Computed values

## inverse Heusler SnNiMn2
DFT-r2SCAN results
remark: not the ground state
theoretical density: 7.828 g/cc
average nearest-neighbor distance: 2.705 Å
lattice parameter a: 6.247 Å
mean bond length between the Ni site and its 8 nearest neighbours: 2.705 Å
expt.: a = 6.1 Å

## Cu3Ti2Mg [P4/mmm, #123], in the unit cell of MgTi2Pd3
PBEsol+DMFT results
largest persistent d-electron local moment in the paramagnet: 0.482 μ_B
largest equal-time local magnetic moment of any d shell: 1.718 μ_B
quasiparticle mass enhancement factor m*/m_b: 1.371